Calculated properties

In4TeSeS2 (P3m1) by optB86b-vdW (remark: doubtful: the gap is so narrow that the bands may be crossed or inverted) → calculated smallest valence-to-conduction band gap at the same k-point 0.131 eV
Zn2PI (P3m1) by HSE06@PBE → calculated smallest valence-to-conduction band gap at the same k-point 1.731 eV
CdGa2SnO6 (P-3m1) by HSE03 → calculated smallest valence-to-conduction band gap at the same k-point 0.300 eV
TiZrO4 (I-4m2) by hybrid DFT (HSE06) → calculated smallest valence-to-conduction band gap at the same k-point 3.979 eV [experimental value: TiZrO4 (alloy, Pbcn): band gap = 3.65 eV (diffuse reflectance at room temperature)]
rock-salt RbCl by HSE06@PBE → calculated smallest valence-to-conduction band gap at the same k-point 6.334 eV [experimental value: band gap = 8.3 eV]
ZnSr2P2 (Ibam) by mBJ → calculated smallest valence-to-conduction band gap at the same k-point 1.761 eV
TaCo3Li2O8 (R-3m), ε_[0001] = -2%, uniaxial by GLLB-SC → calculated smallest valence-to-conduction band gap at the same k-point 2.475 eV
AlBi2LaO6 (R3) by DFT-LDA → calculated smallest valence-to-conduction band gap at the same k-point 2.773 eV
3C-SiC (F-43m) by PBE0 → calculated smallest valence-to-conduction band gap at the same k-point 6.763 eV [experimental value: smallest direct gap = 6.0 eV (3C, 298 K)]
zinc-blende CdS (F-43m) by HSE06@PBE → calculated smallest valence-to-conduction band gap at the same k-point 2.020 eV [experimental value: band gap = 2.42 eV (sphalerite, 298 K)]
NaO (Immm), -3.6% biaxial strain in the (010) plane, other dimensions held by DFT (PBE) → calculated smallest valence-to-conduction band gap at the same k-point 2.158 eV
SnK2GeCl6 (Pm), -0.75% biaxial strain parallel to (100) by HSE06@PBE → calculated smallest valence-to-conduction band gap at the same k-point 3.980 eV